First-principles data

With GGA-PBE, we obtain for orthorhombic GaInPSb (space group Pmm2) a B_0 of 50 GPa. With PBE+D3, we obtain for tetragonal SnAg2Li (space group P4/mmm) a computed band gap of 0.00 eV. Calculations on monoclinic MoWS2Se2 (space group Pm) (-3% equibiaxial strain in (001)) with SevenNet-l3i5+D3(BJ) (machine-learned potential) yield a strain energy E_s of 25.68 meV per atom and a direction-averaged in-plane stress σ_ip (positive for tension) of -7.927 GPa. Calculations on rhombohedral ordered SnS0.5Se0.5 (space group R-3m) (-1% equibiaxial strain in (10-10)) with PET-OMAD-S (machine-learned potential) yield a min. optical phonon freq. at Γ (imag. as negative) of 16.59 1/cm. With revTPSS, we obtain for rhombohedral ordered Ta0.25Nb0.75N (space group R-3m) (P = 2 GPa) a computed band gap of 0.00 eV. With PBE+D3(BJ), we obtain for trigonal InLaTe3 (space group P3m1) (remark: without LO-TO splitting) a highest-frequency Γ mode without LO–TO splitting of 181 1/cm. Calculations on orthorhombic ordered AlP0.75As0.25 (space group Amm2) (-1% equibiaxial strain in (001)) with GLLB-SC yield a computed band gap of 2.28 eV. With LDA, we obtain for trigonal ordered Sb2Se0.75Te0.25 (space group P3m1) (remark: doubtful) a D(E) averaged from about 0.4 eV below to about 0.4 eV above E_F of 0.450 states/eV per atom. With GGA-PBE, we obtain for monoclinic AgW4Ta3 (space group Pm) (P = 15 GPa) a lattice constant a of 2.712 Å, a b of 4.557 Å, a unit cell dimension c of 10.44 Å, a D_calc of 17.92 g/cm³, a mean NN distance of 2.703 Å and a shortest Ta–X distance (X in the first shell) of 2.712 Å. Calculations on rock-salt CrN (space group Fm-3m) with GGA-PBEsol (remark: not the ground state) yield an atomic volume of 8.3 Å³/atom. As measured, it has a volume of 8.92 Å³/atom (diffraction). Calculations on triclinic Si3GeN4SeO (space group P1) with LDA yield a m_e* of 0.69 m_e. Calculations on a 2D form of tungsten diselenide with SCAN yield a computed band gap of 1.64 eV. With LAK, we obtain for tetragonal ordered Hf0.5Zr0.5N (space group P4/mmm) (uniaxial strain ε = +1% along [100]) an atomic volume of 12.1 Å³/atom. Calculations on 2H-aluminum phosphide with GGA-PBE yield an elastic stiffness coefficient c33 of 168.9 GPa and an elastic stiffness coefficient c44 of 37.59 GPa. Calculations on tetragonal HfMoCN (space group P4/mmm) with GGA-PBEsol (remark: without LO-TO splitting) yield a highest-frequency Γ mode without LO–TO splitting of 587 1/cm. With AM05, we obtain for potarite (HgPd) a D(E) averaged from about 0.2 eV below to about 0.2 eV above E_F of 0.247 states/eV per atom and a ⟨v_F⟩ of 10.48 10⁵ m/s. Calculations on B1 silicon carbide with r²SCAN yield a D(E) averaged from about 0.2 eV below to about 0.2 eV above E_F of 0.109 states/eV per atom. With GGA-PBE, we obtain for orthorhombic Nb3W2 (space group Fmmm) a D(E) averaged from about 0.2 eV below to about 0.2 eV above E_F of 0.826 states/eV per atom. With GGA-PBE, we obtain for monoclinic Mn2SrO4 (space group C2/c) a hole conductivity effective mass (directional harmonic mean) of 2.229 m_e and a maximum spin magnetic moment on a single atom of 3.478 μ_B. Calculations on monoclinic SnK2CSiO7 (space group P2_1/m) with GGA-PBEsol (remark: doubtful) yield a hole conductivity effective mass (directional harmonic mean) of 7.628 m_e. Calculations on MgTiO3 (space group R3m) with GGA-PBEsol (remark: without LO-TO splitting) yield a highest-frequency Γ mode without LO–TO splitting of 719 1/cm. Experimentally, MgTiO3 (R-3) has a highest zone-centre phonon of 714 cm⁻¹ (powder, 293 K, Raman spectroscopy). Calculations on trigonal MgCuNi (space group P3m1) with SevenNet-0 (machine-learned potential) yield a formation energy per atom of 0.07 eV atom⁻¹. With GGA-PBE, we obtain for a sheet of MoReS3Se (+1% biaxial strain in its plane) a mean NN distance of 2.419 Å, a geometric thickness (center to center of the outermost atoms) of 3.382 Å, a shortest Re–X distance (X in the first shell) of 2.376 Å and a maximum first-shell bond length around rhenium of 2.520 Å. Calculations on trigonal SbB5N6 (space group P3m1) with GGA-PBE yield an atomic volume of 7.4 Å³/atom.